First-principles data

Rb2MgZnF6 in Fm-3m | PET-MAD-S 1.6 (machine-learned potential) (remark: without LO-TO splitting) | highest Γ-point phonon frequency: 477 cm-1
tetragonal YZnGa₂ in P4/mmm, No. 123 | SevenNet-0 (machine-learned potential) (remark: without LO-TO splitting) | highest Γ-point phonon frequency: 165 cm-1
cubic antiperovskite Li₃OI | GGA-PBEsol (remark: without LO-TO splitting) | highest Γ-point phonon frequency: 379 cm-1
rhombohedral Ca₃Bi₂Se₆ in R3̄m, No. 166 | r2SCAN+rVV10 (remark: without LO-TO splitting) | highest Γ-point phonon frequency: 262 cm-1
hexagonal LuTe in P6̄m2, No. 187 | DFT-LDA (remark: without LO-TO splitting) | highest Γ-point phonon frequency: 164 cm-1
HgPbZn3S3Te2 in Cm | HSE (remark: without LO-TO splitting) | highest Γ-point phonon frequency: 314 cm-1
hexagonal WRu₃Co₂ in P6̄m2, No. 187 | GGA-PBEsol (remark: without LO-TO splitting) | highest Γ-point phonon frequency: 286 cm-1
cubic Ba₂ZrPbO₆ in Fm3̄m, No. 225, under uniaxial strain of +1% in the [111] direction, other dimensions fixed | GGA-PBEsol (remark: without LO-TO splitting) | highest Γ-point phonon frequency: 734 cm-1
tetragonal LaAu₂Ag₂ in I4/mmm, No. 139 | HSE (remark: without LO-TO splitting) | highest Γ-point phonon frequency: 141 cm-1
Ga2AlNSb2 in Imm2 | DFT-LDA (remark: without LO-TO splitting) | highest Γ-point phonon frequency: 543 cm-1
tetragonal BaIr₂Sb₂ in I4/mmm, No. 139 | PET-OMat-S (machine-learned potential) (remark: without LO-TO splitting) | highest Γ-point phonon frequency: 198 cm-1
orthorhombic V₅Si in Cmmm, No. 65 | GGA-PBEsol (remark: without LO-TO splitting) | highest Γ-point phonon frequency: 393 cm-1
Mo2RhNi in I4/mmm | GGA-PBEsol (remark: without LO-TO splitting) | highest Γ-point phonon frequency: 229 cm-1
CaCuO2 in P4/mmm, +2% uniaxial strain along [100], other dimensions held | r²SCAN (remark: without LO-TO splitting) | highest Γ-point phonon frequency: 593 cm-1 [measured: CaCuO2 (infinite-layer, P4/mmm): highest zone-centre phonon 573 cm⁻¹ (film, 300 K, infrared reflectivity)]
orthorhombic PtTe₂ in Pnnm, No. 58 | HSE (remark: without LO-TO splitting) | highest Γ-point phonon frequency: 159 cm-1
Co3Ge in Pm-3m | GGA-PBEsol (remark: without LO-TO splitting) | highest Γ-point phonon frequency: 281 cm-1